DFT results

Compound & Symmetry & Case & Theory & Mean atomic volume [A^3/atom] & lab value \\
\hline
Sc4Au6CuPd & I4mm & - & vdW-DF3-opt2 & 17.6 & - \\
PdGaIn4 & P4/mmm & - & N12 & 22.9 & - \\
Nb6MoRh & No. 65 & - & PET-MAD-S 1.6 (machine-learned potential) & 17.1 & - \\
body-centered cubic Pb & - & - & DFT-PBEsol & 29.8 & Pb (Fm-3m): volume = 30.32 Å³/atom (diffraction) \\
BeMg4S4Te & R3m & - & r2SCAN+D4 & 22.7 & - \\
L12 TiPd3 & - & +2% biaxial strain in the (001) plane & DFT-r2SCAN & 15.0 & unstrained TiPd3 (Pm-3m): volume = 13.94 Å³/atom (diffraction) \\
La3AlS & Pm-3m & - & PET-OMat-S (machine-learned potential) & 32.8 & - \\
MoNi2Al & No. 194 & - & DFT-PBEsol & 12.7 & - \\